Computed values

Formula  Symmetry  Case  Theory  Remark  Calculated E_gap [eV]  measured
ordered Rb0.5Cs0.5Au2As0.25P0.75  C222, orthorhombic  -  HSE06  -  1.80  -
Sc2PdGa3 (10-10) surface  P6_3/mmc, hexagonal  d_slab = 13.7 Å  HSE06  -  0.00  -
CsPO2H2 (010) surface  Pnma, orthorhombic  d_slab = 9.9 Å  HSE06  -  5.76  -
GeSe  R-3m, rhombohedral  two-dimensional structure, layer count 2  HSE06  -  0.94  GeSe (Pnma): band gap 1.26 eV (nanostructure, 4 layers, diffuse reflectance)
Pd2Ge3  Pnma  (001) surface, 9.5 Å film  HSE06  -  0.00  -
AgBS2  P2_1, monoclinic  -  mTASK  -  1.93  -
ordered CuInTe0.75Se0.25S  P1, triclinic  -  HSE06  -  0.23  -
LaCrF6 (001) surface  Fm-3m, cubic  d_slab = 12.6 Å  HSE06  -  4.85  -
PbSnSSe  Cm  -  HSE06  -  1.33  -
PtSSe  R-3m, rhombohedral  -  optB88-vdW  doubtful: the gap is so narrow that the bands may be crossed or inverted  0.11  -
BeO  F-43m, cubic  -  HSE06  -  8.70  BeO (adamantine): band gap 10.5 eV (300 K)
Y3Pt2AgIn3  P-62m, hexagonal  -  HSE06  -  0.00  -
HfPdNi (110) surface  I4mm, tetragonal  d_slab = 4.6 Å  PBEsol  -  0.00  -
ordered Ga0.5In0.5As (110) surface  Pmc2_1, orthorhombic  d_slab = 7.2 Å  HSE06  -  1.64  Ga0.5In0.5As (alloy, F-43m): band gap 0.72 eV (polycrystal, 300 K, direct, n = 5e16 to 2.5e18 cm-3, photoconductivity)
Zr5TaRu8Al2  P2/m  -  MGGAC  -  0.00  -
NbSn2S6  P-31m, trigonal  -  HSE06+D3(BJ)  -  0.00  -